PBE+D3(BJ) predicts that SeSiSr₃ in P3m1, no. 156 (at 1 GPa) has a calculated direct band gap of 0.561 eV.
GGA-PBE predicts that Li₃SbO₄ (lithium orthoantimonate) in Pmn2₁, no. 31 (at 3 GPa) has a calculated direct band gap of 2.804 eV.
When SrTiO3 (Pm-3m) is measured, the smallest direct gap is 3.77 eV (cubic perovskite, single crystal, 300 K, spectroscopic ellipsometry). r²SCAN predicts that cubic SrTiO3 in Pm-3m has a calculated direct band gap of 2.627 eV.
In the lab, TiO2 (I41/amd) shows a smallest direct gap of 3.5 eV (anatase). HSE03 gives anatase titania in I4₁/amd, no. 141 a calculated direct band gap of 3.724 eV.
In experiments on unstrained AlAs (F-43m), the smallest direct gap is 3.1 eV. GW (G0W0 from PBE) gives zinc blende aluminum arsenide (-1% biaxial strain in the (111) plane) a calculated direct band gap of 2.807 eV.
Experiment gives InGa3N4 (alloy, P63mc) a band gap of 2.55 eV (film, 105 nm, 295 K, optical transmission). GW (G0W0 from PBE) predicts that the indium gallium nitride InGa₃N₄ in Pm, no. 6 has a calculated direct band gap of 1.546 eV.
HSE06 predicts that the thallium sodium iodide TlNaI₂ in P4/mmm, no. 123 has a calculated direct band gap of 3.210 eV.
GGA-PBEsol predicts that Ge₂O₈SiSn in C2/m, no. 12 (+1% uniaxial strain along [001], other dimensions held) has a calculated direct band gap of 1.737 eV.
GGA-PBEsol gives the strontium zirconium titanium oxide Sr₃Zr₂TiO₉ in Cmmm, no. 65 a calculated direct band gap of 2.862 eV.
Experimentally, SiO2 (P42/mnm) has an optical gap of 8.75 eV (single crystal, 290 K, optical absorption threshold). HSEsol predicts that α-cristobalite silicon dioxide in P4₁2₁2, no. 92 has a calculated direct band gap of 7.289 eV.
Measurements on GaN (wurtzite, P63mc) at ambient pressure find a band gap of 3.4 eV (at Γ). HSE06@PBE gives wurtzite gallium(III) nitride (at 4 GPa) a calculated direct band gap of 3.375 eV.
HSE06@PBE gives marcasite ruthenium diphosphide (+1.5% biaxial strain in the (100) plane) a calculated direct band gap of 1.705 eV.
Experiment gives unstrained GaAs (sphalerite, F-43m) a band gap of 1.43 eV (at Γ). HSE06@PBE predicts that ZB gallium(III) arsenide (-1.5% biaxial strain in the (001) plane) has a calculated direct band gap of 1.325 eV.
revPBE gives GeO₄Si in Cmmm, no. 65 (+2.4% uniaxial strain along [001]) a calculated direct band gap of 2.949 eV.
vdW-DF-cx gives CaGa₂O₈Si₂ in P-3c1, no. 165 a calculated direct band gap of 3.786 eV.
In the lab, HgTe (zincblende, F-43m) shows a band gap of 0.0 eV (298 K, zero-gap, direct). HSE06 gives cinnabar-type mercuric telluride a calculated direct band gap of 1.210 eV.
GGA-PBE gives a free-standing 2D crystal of PtSSe₅Sn₂ (+4.5% biaxial strain in its plane) a calculated direct band gap of 1.352 eV.
GGA-PBEsol gives vacancy-ordered double perovskite rubidium hexabromoplatinate in Fm-3m, no. 225 a calculated direct band gap of 1.070 eV.
LDA gives a free-standing 2D crystal of GeS (germanium monosulfide) (on the lattice of SnS) a calculated direct band gap of 1.567 eV.
LDA (VWN) predicts that Ruddlesden-Popper barium orthoplumbate in I4/mmm, no. 139 (at 10 GPa) has a calculated direct band gap of 1.971 eV.
PBE+D4 gives antifluorite Li2Se in Fm-3m a calculated direct band gap of 3.490 eV.
In experiments on CdZn4S5 (alloy, F-43m), the band gap is 3.25 eV (film, 190 nm, optical absorption). PBE+D3(BJ) predicts that the cadmium zinc sulfide CdZn₄S₅ in R3m, no. 160 (+2.25% uniaxial strain along [0001]) has a calculated direct band gap of 1.519 eV.
PBE0@PBE predicts that In2GaAlSb4 in P-4m2 has a calculated direct band gap of 1.423 eV.
GGA-PBE gives the indium aluminum arsenide InAl₂As₃ in Cm, no. 8 (on the lattice of InAl2P3) a calculated direct band gap of 1.518 eV.
HSE06@PBE predicts that the tin silicide SnSi₇ in P-43m, no. 215 (+0.5% uniaxial strain along [110]) has a calculated direct band gap of 0.709 eV.
GGA-PBEsol predicts that CdZnS2 in P3m1 has a calculated direct band gap of 1.226 eV.
GGA-PBEsol predicts that GeHfO₆Si in P2, no. 3 has a calculated direct band gap of 4.572 eV.
HSE06@PBE predicts that the cadmium zinc hafnium oxide CdZnHf₄O₁₀ in Amm2, no. 38 has a calculated direct band gap of 5.307 eV.
r²SCAN gives SnGeSi2O8 in Pm (+2.4% uniaxial strain along [001]) a calculated direct band gap of 3.063 eV.
As measured, ZnV2O6 (C2/m) has a smallest direct gap of 2.6 eV (powder, diffuse reflectance). LDA predicts that brannerite-type zinc metavanadate in C2/m, no. 12 has a calculated direct band gap of 2.150 eV.
PBE+D2 predicts that the magnesium zirconium oxide MgZr₂O₅ in Cmcm, no. 63 (+1.5% biaxial strain in the (001) plane) has a calculated direct band gap of 4.404 eV.
LDA gives Al₂Cu₂SSe₃ in C2, no. 5 a calculated direct band gap of 1.210 eV.